DFT results

LAK predicts that Cd4SnS2Se3 [R-3m] (remark: doubtful: it includes the strain energy of another functional's geometry) has a formation energy of -0.6 eV/atom. PET-OMat-S (machine-learned potential) predicts that the Pd-Pt compound PdPt6 [#12] has a formation energy of 0.0 eV/atom. MACE-MPA-0 (machine-learned potential) predicts that ZrTaNb [P3m1] has a formation energy of 0.1 eV/atom. rVV10 gives ZrTaSe2Te2 [#164] a formation energy of -0.8 eV/atom. MACE-MPA-0 (machine-learned potential) predicts that the Dy-Pd-Cu-Au compound DyPdCu3Au [#160] has a formation energy of -0.4 eV/atom. r²SCAN predicts that B4P2NSb [#156] has a formation energy of 0.1 eV/atom. PET-OMAD-S (machine-learned potential) predicts that the Y-Lu-Sn compound YLuSn [#129] has a formation energy of -0.6 eV/atom. LDA predicts that Ba4BiTe2I [I4/mmm] has a formation energy of -1.6 eV/atom. r²SCAN gives Ca2AgGe2 [C2/m] a formation energy of -0.6 eV/atom. rMS-RPBEl predicts that PbLa2Nb2O9 [I4/mmm] (remark: doubtful: it includes the strain energy of another functional's geometry) has a formation energy of -2.6 eV/atom. r²SCAN gives SrCdF4 (strontium cadmium fluoride) [#63] a formation energy of -3.2 eV/atom. GGA-PBEsol predicts that Sc3IrO6 (scandium iridium oxide) [#148] has a formation energy of -2.8 eV/atom. r2SCAN+rVV10 gives SnSeHBr [#160] a formation energy of 0.0 eV/atom. GGA-PBEsol predicts that Ba3Pb2Nb4O15 [P3m1] has a formation energy of -2.7 eV/atom. LDA gives Ga6TeSe2S3 [P3m1] a formation energy of -0.6 eV/atom. MS-PBEl predicts that ZrMoS4 [C2/m] (remark: doubtful: it includes the strain energy of another functional's geometry) has a formation energy of -0.9 eV/atom. rev-vdW-DF2 predicts that LiAg2PCl6 [#146] has a formation energy of -0.9 eV/atom. r²SCAN predicts that ScInPbI6 [P312] has a formation energy of -1.2 eV/atom. HSE06+D3(BJ) predicts that SnPt2SSe5 [P3m1] (remark: doubtful: it includes the strain energy of another functional's geometry) has a formation energy of -0.4 eV/atom. GGA-PBEsol gives Na2InGaSe4 (sodium indium gallium selenide) [#38] a formation energy of -0.7 eV/atom. OFR2 gives the Hg-Ga-Al-In compound Hg2Ga3AlIn2 [#71] a formation energy of 0.1 eV/atom. r²SCAN gives Fe2NiB2 (iron nickel boride) [#127] (remark: doubtful) a formation energy of -0.2 eV/atom. LDA predicts that Rb3NbTe4 (rubidium niobium telluride) [#217] (remark: doubtful: it includes the strain energy of another functional's geometry) has a formation energy of -0.7 eV/atom. r²SCAN predicts that Li2Se2SbPS2 [#6] (remark: doubtful: it includes the strain energy of another functional's geometry) has a formation energy of -0.7 eV/atom. N12 gives ScAl2BP4 [#44] (remark: doubtful: it includes the strain energy of another functional's geometry) a formation energy of -0.1 eV/atom. TM predicts that In3GaP3Sb [#8] (remark: doubtful: it includes the strain energy of another functional's geometry) has a formation energy of -0.1 eV/atom. HSE gives the La-Pd-Al compound LaPdAl [#187] (remark: doubtful: it includes the strain energy of another functional's geometry) a formation energy of -0.8 eV/atom. Experimentally, K2PdF6 (P-3m1) has a formation enthalpy of -2040 kJ/mol, or -2.349 eV per atom (at 298 K, by solution calorimetry). HSE predicts that K2PdF6 (potassium palladium fluoride) [#225] has a formation energy of -2.2 eV/atom. LDA predicts that RbAg3F6 [Cmmm] has a formation energy of -1.6 eV/atom. MACE-MPA-0 (machine-learned potential) predicts that the Ti-Cu-Al compound Ti5Cu6Al [#71] has a formation energy of -0.1 eV/atom. r²SCAN predicts that Cd5HgS3Se3 [#156] has a formation energy of -0.7 eV/atom. HSE gives Mo3WTi2C6 (molybdenum tungsten titanium carbide) [#164] a formation energy of -0.3 eV/atom.